Calculated properties

DFT (PBE) predicts that rhombohedral CsTaCl6 (cesium tantalum chloride) (R-3) has an average volume per atom of 34 Å^3/atom. r2SCAN meta-GGA predicts that Mg3Au (Pmmn) has an average volume per atom of 19 Å^3/atom. Experimentally, Mg3Au (P-3c1) has a volume of 19.73 Å³/atom (diffraction).